{"compound": "orthorhombic Sb2Se3", "system": "+3% shear strain between [001] and [010]", "method": "HSE06+D3", "calculated Eg [eV]": 1.4, "expt.": "unstrained Sb2Se3 (Pnma): band gap 1.18 eV (298 K)"}
{"compound": "Zr2NbSb", "space_group": "Ama2", "method": "r2SCAN", "calculated Eg [eV]": 0.0}
{"compound": "ordered GaAs0.875Sb0.125", "space_group": "I-42m", "method": "PBEsol", "calculated Eg [eV]": 0.3}
{"compound": "RbNa2Au3BiSb", "space_group": "R3m", "method": "ωB97X", "calculated Eg [eV]": 4.3}
{"compound": "cubic K2TeBr6", "space_group": "Fm-3m", "method": "PBEsol+D3(BJ)", "calculated Eg [eV]": 2.0, "expt.": "K2TeBr6 (P21/c): optical gap 2.17 eV (optical)"}
{"compound": "LiTaTe2", "space_group": "P63/mmc", "method": "optB88-vdW", "calculated Eg [eV]": 0.6}
{"compound": "NiAgGa4", "space_group": "P4/mmm", "method": "PBEsol+SOC", "calculated Eg [eV]": 0.0}
{"compound": "C4H9PO4Se", "space_group": "Pc", "method": "r2SCAN+D3(BJ)-ATM", "calculated Eg [eV]": 4.1}